DFT results

According to DFT-HSE06, LuBiO$_{4}$ (No. 15) has a mean atomic volume of 13 Å³/atom.
At the PET-MAD-S 1.6 (machine-learned potential) level, SrAgBi (No. 186) shows a mean atomic volume of 30 Å³/atom. In the lab, SrAgBi (P63/mmc) shows a volume of 29.10 Å³/atom (diffraction).
According to SevenNet-0 (machine-learned potential), Pb2SeS (P-3m1) (3 + 3 superlattice) has a mean atomic volume of 29 Å³/atom.
At the DFT-PBEsol level, Cd3Zn3SeSTe4 (Pm, no. 6) (1 + 1 superlattice) shows a mean atomic volume of 28 Å³/atom.
According to HISS, Zn2Sn2Ge2P2BiAs (P1) (1 + 1 superlattice) has a mean atomic volume of 23 Å³/atom.
At the PET-OMAD-S+D3(BJ) (machine-learned potential) level, K$_{2}$AlRhSeS$_{3}$ (No. 8) (superlattice with 1/1 periodicity) shows a mean atomic volume of 20 Å³/atom.
According to HSE03, MnCo$_{2}$Sn (No. 123) (remark: doubtful) has a mean atomic volume of 15 Å³/atom. As measured, MnCo2Sn (Fm-3m) has a volume of 13.57 Å³/atom (diffraction).
At the DFT-PBEsol level, Ca$_{4}$AgAuO$_{6}$ (No. 12) (superlattice with 2/2 periodicity) shows a mean atomic volume of 13 Å³/atom.
At the DFT-PBEsol level, HfTiCr4 (Pmma) (2 + 2 superlattice) shows a mean atomic volume of 14 Å³/atom.
According to PET-OMat-S (machine-learned potential), Ta2RhCu5 (Amm2) has a mean atomic volume of 14 Å³/atom.
According to PET-OMat-S (machine-learned potential), InGa$_{3}$PNAs$_{2}$ (No. 25) (superlattice with 1/1 periodicity) has a mean atomic volume of 21 Å³/atom.
According to DFT (LDA), rock-salt silver bromide (No. 225) has a mean atomic volume of 22 Å³/atom. In experiments on it, the volume is 24.04 Å³/atom (diffraction).
According to optPBE-vdW, Ti$_{2}$FeRh (No. 225) has a mean atomic volume of 14 Å³/atom.
At the DFT-PBEsol level, AgInS2 (R-3m) shows a mean atomic volume of 19 Å³/atom. Measurements on AgInS2 (R-3m) find a volume of 19.76 Å³/atom (diffraction).
At the SevenNet-0 (machine-learned potential) level, SnPbTe2 (P4/nmm) (2 + 2 superlattice) shows a mean atomic volume of 34 Å³/atom.
At the HISS level, ordered Mg$_{0.5}$Zn$_{0.5}$S (No. 156) (superlattice with 3/3 periodicity) shows a mean atomic volume of 21 Å³/atom.
According to optB88-vdW, L10 TiIr has a mean atomic volume of 15 Å³/atom. In experiments on TiIr (P4/mmm), the volume is 15.21 Å³/atom (diffraction).
According to rMS-RPBEl, NbVC$_{2}$ (No. 47) (superlattice with 3/3 periodicity) has a mean atomic volume of 10 Å³/atom.
At the DFT-PBEsol level, ScSbIn$_{2}$O$_{6}$ (No. 146) (superlattice with 2/2 periodicity) shows a mean atomic volume of 13 Å³/atom.
At the DFT-HSE06 level, PdCuTe$_{2}$Se$_{2}$ (No. 10) (superlattice with 3/3 periodicity) shows a mean atomic volume of 22 Å³/atom.
According to DFT-r2SCAN, Zr$_{6}$Al$_{2}$BC (No. 225) (superlattice with 1/1 periodicity) has a mean atomic volume of 19 Å³/atom.
At the DFT-PBEsol level, ordered Si$_{0.5}$Sn$_{0.25}$Ge$_{0.25}$ (No. 115) (superlattice with 2/2 periodicity) shows a mean atomic volume of 24 Å³/atom.
At the BEEF-vdW level, Zr3Ta3Ir2 (R32) shows a mean atomic volume of 19 Å³/atom.
At the PET-OMat-S (machine-learned potential) level, ordered Hf$_{3}$Sn$_{0.5}$Ge$_{0.5}$N (No. 12) (superlattice with 2/2 periodicity) shows a mean atomic volume of 17 Å³/atom.